Calculated properties

Crystal  Space group  Case  experiment  Functional  Remark  Result
NbWO₄  Cmmm, No. 65  uniaxial strain ε = +0.8% along [010]  -  PBEsol  -  length of lattice vector a 6.984 Å; unit cell dimension b 7.099 Å; lattice parameter c 2.756 Å; crystallographic density Dx 8.282 g/cm3; average nearest-neighbour interatomic distance 1.999 Å; min. Nb–1NN distance 2.041 Å
V₂O₅  I4/mmm, No. 139  at 16 GPa  V2O5 (rhombic, Pmmn) at ambient pressure: density 3.357 g/cm³ (291 K)  PBEsol  -  length of lattice vector a 4.898 Å; lattice parameter c 7.950 Å; crystallographic density Dx 3.166 g/cm3; average nearest-neighbour interatomic distance 1.725 Å; min. V–1NN distance 1.679 Å; longest V–neighbour distance in the first coordination sphere 1.759 Å
MnSe  P63mc  -  a = 4.12, c = 6.72 Å (diffraction); MnSe (Fm-3m): density 5.45 g/cm³  PBE  not the ground state  length of lattice vector a 4.216 Å; lattice parameter c 6.806 Å; crystallographic density Dx 4.245 g/cm3; average nearest-neighbour interatomic distance 2.571 Å
Pt₂ZnCoO₄  P2/m, No. 10  -3% isotropic strain within the (100) plane  -  PBEsol  -  length of lattice vector a 5.134 Å; unit cell dimension b 2.741 Å; lattice parameter c 6.051 Å; crystallographic density Dx 11.62 g/cm3; average nearest-neighbour interatomic distance 1.899 Å; min. Co–1NN distance 1.862 Å
FeB-type HfSi  -  +0.5% isotropic strain within the (001) plane  HfSi (Pnma): a = 6.889, b = 3.772, c = 5.223 Å (diffraction, on the paper's own axes); unstrained HfSi (FeB type, Pnma): density 10.27 g/cm³  PBEsol  -  length of lattice vector a 6.872 Å; unit cell dimension b 3.785 Å; lattice parameter c 5.198 Å; crystallographic density Dx 10.15 g/cm3; average nearest-neighbour interatomic distance 2.576 Å; min. Si–1NN distance 2.463 Å
AgCu₂Sn  Pmn2₁, No. 31  -1% isotropic strain within the (001) plane  -  PBEsol  -  length of lattice vector a 4.393 Å; unit cell dimension b 4.975 Å; lattice parameter c 5.582 Å; crystallographic density Dx 9.628 g/cm3; average nearest-neighbour interatomic distance 2.699 Å; min. Cu–1NN distance 2.683 Å
HgPNI₂  Amm2, No. 38  at 4 GPa  -  rev-vdW-DF2  -  length of lattice vector a 3.793 Å; unit cell dimension b 9.770 Å; lattice parameter c 6.927 Å; crystallographic density Dx 6.461 g/cm3; average nearest-neighbour interatomic distance 2.226 Å; min. I–1NN distance 3.007 Å
MgLaTl  P-62m, No. 189  -  a = 7.813, c = 4.778 Å (diffraction)  PBEsol  -  length of lattice vector a 7.748 Å; lattice parameter c 4.785 Å; crystallographic density Dx 7.361 g/cm3; average nearest-neighbour interatomic distance 3.103 Å; min. Mg–1NN distance 2.997 Å; longest Mg–neighbour distance in the first coordination sphere 3.735 Å
PbSi₃C₂Ge₂  P3m1, No. 156  at 6 GPa  -  rev-vdW-DF2  -  length of lattice vector a 3.134 Å; lattice parameter c 14.64 Å; crystallographic density Dx 6.145 g/cm3; average nearest-neighbour interatomic distance 2.137 Å
RbLuSn₂O₆  Amm2, No. 38  at 1.5 GPa  -  r2SCAN  -  length of lattice vector a 8.072 Å; unit cell dimension b 5.682 Å; lattice parameter c 5.803 Å; crystallographic density Dx 7.410 g/cm3; average nearest-neighbour interatomic distance 2.126 Å; mean bond length between the Rb site and its 20 nearest neighbours 3.213 Å
B2AsSb  P-4m2  +2% biaxial strain in the (001) plane  -  PBE  -  length of lattice vector a 3.632 Å; lattice parameter c 5.005 Å; crystallographic density Dx 5.490 g/cm3; average nearest-neighbour interatomic distance 2.180 Å; min. Sb–1NN distance 2.261 Å; longest Sb–neighbour distance in the first coordination sphere 2.261 Å
HfTi₃O₈  C222, No. 21  -  -  PBE  -  length of lattice vector a 5.440 Å; unit cell dimension b 9.979 Å; lattice parameter c 5.446 Å; crystallographic density Dx 5.055 g/cm3; average nearest-neighbour interatomic distance 1.955 Å
HfZr₃SSe₇  P3m1, No. 156  -  -  PBE+D3(BJ)  -  length of lattice vector a 3.719 Å; lattice parameter c 24.05 Å; crystallographic density Dx 5.979 g/cm3; average nearest-neighbour interatomic distance 2.659 Å
InGaSb₂  P3m1, No. 156  -  -  r2SCAN  -  length of lattice vector a 4.472 Å; lattice parameter c 7.397 Å; crystallographic density Dx 5.547 g/cm3; average nearest-neighbour interatomic distance 2.709 Å
ZrNb₂MoN₄  P-3m1, No. 164  +1% isotropic strain within the (11-20) plane  -  PBEsol  -  length of lattice vector a 2.944 Å; lattice parameter c 11.71 Å; crystallographic density Dx 8.178 g/cm3; average nearest-neighbour interatomic distance 2.206 Å; min. Zr–1NN distance 2.322 Å; longest Zr–neighbour distance in the first coordination sphere 2.326 Å
Sn₄C₃Ge  P3m1, No. 156  -  -  rev-vdW-DF2  -  length of lattice vector a 3.719 Å; lattice parameter c 12.71 Å; crystallographic density Dx 6.364 g/cm3; average nearest-neighbour interatomic distance 2.259 Å; min. Ge–1NN distance 2.543 Å; longest Ge–neighbour distance in the first coordination sphere 2.672 Å
LiTl₂Bi₃Se₆  C2/m, No. 12  +0.75% isotropic strain within the (010) plane  -  PBE  -  length of lattice vector a 14.84 Å; unit cell dimension b 4.247 Å; lattice parameter c 12.46 Å; crystallographic density Dx 7.195 g/cm3; average nearest-neighbour interatomic distance 2.980 Å; min. Tl–1NN distance 3.202 Å
Ga₅P₂As₃  Imm2, No. 44  -  -  r2SCAN  -  length of lattice vector a 3.945 Å; unit cell dimension b 19.73 Å; lattice parameter c 5.574 Å; crystallographic density Dx 4.863 g/cm3; average nearest-neighbour interatomic distance 2.394 Å
SbScSeTe₂  -  free-standing 2D crystal  -  PBEsol  -  length of lattice vector a 4.059 Å; average nearest-neighbour interatomic distance 2.866 Å; vertical distance between the top and bottom atoms 6.829 Å
AlB₃N₂As₂  Imm2, No. 44  -  -  r2SCAN+D3(BJ)  -  length of lattice vector a 3.069 Å; unit cell dimension b 15.97 Å; lattice parameter c 4.901 Å; crystallographic density Dx 3.280 g/cm3; average nearest-neighbour interatomic distance 1.760 Å
Sr₃SiSe  P3m1, No. 156  -  -  PBE  -  length of lattice vector a 4.969 Å; lattice parameter c 8.269 Å; crystallographic density Dx 3.474 g/cm3; average nearest-neighbour interatomic distance 3.119 Å
GeSiO₄  P2₁, No. 4  +1.5% isotropic strain within the (001) plane  -  PBEsol  -  length of lattice vector a 5.049 Å; unit cell dimension b 5.087 Å; lattice parameter c 7.004 Å; crystallographic density Dx 3.040 g/cm3; lattice strain perpendicular to the (001) planes -0.233 %
InGaSSe  R3m, No. 160  uniaxial strain ε = -1.5% along [11-20]  -  r2SCAN+D3(BJ)  -  length of lattice vector a 3.802 Å; lattice parameter c 24.39 Å; crystallographic density Dx 4.868 g/cm3; average nearest-neighbour interatomic distance 2.482 Å; min. Ga–1NN distance 2.462 Å; longest Ga–neighbour distance in the first coordination sphere 2.613 Å
Mn₂AuZn  P4/mmm, No. 123  uniaxial strain ε = -0.75% along [001]  -  PBE  -  length of lattice vector a 3.241 Å; lattice parameter c 5.769 Å; crystallographic density Dx 10.20 g/cm3; average nearest-neighbour interatomic distance 2.691 Å; min. Mn–1NN distance 2.673 Å; longest Mn–neighbour distance in the first coordination sphere 3.241 Å
In₂S₃  R-3m, No. 166  -1.5% isotropic strain within the (0001) plane  unstrained In2S3 (β, I41/amd): density 4.63 g/cm³ (300 K)  PBE+D3(BJ)  -  length of lattice vector a 3.752 Å; lattice parameter c 26.72 Å; crystallographic density Dx 4.982 g/cm3; average nearest-neighbour interatomic distance 2.569 Å; min. In–1NN distance 2.509 Å; longest In–neighbour distance in the first coordination sphere 2.809 Å
GeSi3  C2/m  at 2 GPa  -  r2SCAN  -  length of lattice vector a 12.79 Å; unit cell dimension b 3.859 Å; lattice parameter c 6.674 Å; crystallographic density Dx 3.213 g/cm3; average nearest-neighbour interatomic distance 2.345 Å
AgTe  Pnma  -  a = 20.1, b = 8.882, c = 4.614 Å (diffraction, on the paper's own axes), density 7.5 g/cm³ (empressite, given as specific gravity)  PBE  -  length of lattice vector a 20.10 Å; unit cell dimension b 8.996 Å; lattice parameter c 4.840 Å; crystallographic density Dx 7.149 g/cm3; average nearest-neighbour interatomic distance 2.813 Å; shortest interatomic distance involving Ag 2.800 Å
CoNiSi₄  R-3m, No. 166  uniaxial strain ε = -2.4% along [0001]  -  PBE  -  length of lattice vector a 3.826 Å; lattice parameter c 36.51 Å; crystallographic density Dx 4.951 g/cm3; average nearest-neighbour interatomic distance 2.282 Å; min. Co–1NN distance 2.236 Å; longest Co–neighbour distance in the first coordination sphere 2.338 Å
InGaN₂  P3m1, No. 156  +3% isotropic strain within the (0001) plane  -  PBEsol  -  length of lattice vector a 3.454 Å; lattice parameter c 16.20 Å; crystallographic density Dx 6.325 g/cm3; average nearest-neighbour interatomic distance 2.023 Å; min. Ga–1NN distance 1.932 Å; longest Ga–neighbour distance in the first coordination sphere 2.068 Å
GdCo₂Sn₄  Pnma, No. 62  -  -  PBE+U  -  length of lattice vector a 18.24 Å; unit cell dimension b 4.354 Å; lattice parameter c 7.108 Å
GaAlSb₂  Cm, No. 8  uniaxial strain ε = -0.8% along [001]  -  LDA  -  length of lattice vector a 16.03 Å; unit cell dimension b 4.308 Å; lattice parameter c 10.18 Å; crystallographic density Dx 5.010 g/cm3; average nearest-neighbour interatomic distance 2.626 Å; min. Ga–1NN distance 2.616 Å
NaLiTa₂O₆  R3, No. 146  uniaxial strain ε = +1.5% along [0001]  -  PBE  -  length of lattice vector a 5.378 Å; lattice parameter c 14.10 Å; crystallographic density Dx 6.881 g/cm3; average nearest-neighbour interatomic distance 1.997 Å; min. Na–1NN distance 2.324 Å; longest Na–neighbour distance in the first coordination sphere 2.568 Å